Calculated properties

Calculations on InGa$_{3}$PBi$_{3}$ [Amm2, No. 38] with TASK yield a calculated bandgap of 0.00 eV.
With r2SCAN, we obtain for Hg4Se3S [Amm2] (at 2 GPa) a lowest optical phonon frequency at Γ (imaginary shown as negative) of -25.56 1/cm.
With optB88-vdW, we obtain for TiAg2 [P4/nmm] a volume per atom of 17.4 A^3/atom.
With PBEsol, we obtain for CuHf$_{2}$ZrN [P4/mmm, No. 123] a K$_{0}$ of 167 GPa.
With PET-MAD-S 1.6 (machine-learned potential), we obtain for ZnFr$_{2}$F$_{4}$ [I4/mmm, No. 139] a lowest optical phonon frequency at Γ (imaginary shown as negative) of 52.47 1/cm.
With HSE06, we obtain for V$_{2}$NbC [Cmcm, No. 63] a lowest optical phonon frequency at Γ (imaginary shown as negative) of 180.2 1/cm.
With vdW-DF3-opt2, we obtain for Zn$_{2}$BeMgO$_{4}$ [I$\bar{4}$2m, No. 121] an electron band mass of 0.29 m₀.
With r2SCAN, we obtain for Zr4Zn3In [P4/mmm] a room-temperature resistivity of 38.3 μΩ·cm.
Calculations on Rb2Li2SnO4 [C2/m] with MACE-MPA-0 (machine-learned potential) (remark: without LO-TO splitting) yield an ω$_{max}$(Γ) of 597 1/cm.
With MACE-MPA-0+D3(BJ) (machine-learned potential), we obtain for K2CuIrH6 [P-3m1] (+0.5% biaxial strain in the (0001) plane) a volume per atom of 13.4 A^3/atom.
With PBEsol, we obtain for Rb$_{2}$SeCl$_{4}$I$_{2}$ [I4/m, No. 87] an electron band mass of 0.33 m₀.
With HSE06, we obtain for GaZn$_{3}$Ni$_{3}$ [R$\bar{3}$m, No. 166] a lowest optical phonon frequency at Γ (imaginary shown as negative) of 86.28 1/cm.
Calculations on HfBaAs$_{2}$ [R$\bar{3}$m, No. 166] with r2SCAN yield a lowest optical phonon frequency at Γ (imaginary shown as negative) of 79.32 1/cm.
With LAK, we obtain for ScHfAu2 [I4/mmm] (on the lattice of ScHfIr2) a calculated bandgap of 0.00 eV.
With HSE06+D3(BJ), we obtain for TiHfSe$_{2}$Te$_{2}$ [P$\bar{3}$m1, No. 164] (+1.5% strain along the [11$\bar{2}$0] axis, no transverse cell relaxation) a lowest optical phonon frequency at Γ (imaginary shown as negative) of 34.83 1/cm.
With mBEEF, we obtain for quartz (SiO$_{2}$) [P3$_{2}$21, No. 154] (P = 4 GPa) a volume per atom of 11.9 A^3/atom. Experimentally, SiO2 (P3221) at ambient pressure has a volume of 12.58 Å³/atom (298 K, diffraction).
Calculations on Cu$_{4}$Pd [I4/m, No. 87] (+2.25% strain along the [001] axis, no transverse cell relaxation) with r2SCAN+SOC yield a D(E) averaged from about 0.2 eV below to about 0.2 eV above E$_{F}$ of 0.313 states/eV per atom, a strain energy E$_{s}$ of 3.788 meV/atom and an axial stress under uniaxial loading (tensile positive) of 4.305 GPa.
With PBEsol, we obtain for K$_{3}$CsH$_{4}$ [I4/mmm, No. 139] an ε$_{s}$ of 12.1.
With LDA, we obtain for CuRbSeTe$_{2}$ [C2/c, No. 15] a calculated bandgap of 0.00 eV.
Calculations on chalcopyrite SnCdSb$_{2}$ with r2SCAN yield a lattice parameter along the a axis of 6.568 Å, a c of 12.97 Å, a mass density of 5.633 g cm⁻³, an average nearest-neighbor distance of 2.830 Å, a shortest Cd–neighbor distance in the first coordination shell of 2.827 Å and a d$_{max}$ from Cd to its first coordination shell of 2.827 Å.
With PBEsol, we obtain for RhLaF$_{6}$ [R$\bar{3}$, No. 148] (remark: doubtful) a lowest optical phonon frequency at Γ (imaginary shown as negative) of 97.41 1/cm.
Calculations on Cd$_{6}$SnS$_{3}$Te$_{4}$ [Imm2, No. 44] with PET-MAD-S 1.6 (machine-learned potential) yield a lowest optical phonon frequency at Γ (imaginary shown as negative) of 25.46 1/cm.
With PBEsol, we obtain for GaAl3As3Sb [Cm] (-1.5% biaxial strain in the (100) plane) a strain energy E$_{s}$ of 5.146 meV/atom and a mean biaxial stress (tension positive) of -2.316 GPa.
With PBEsol, we obtain for CaMgSi [P63mc] a formation enthalpy of -0.40 eV per atom.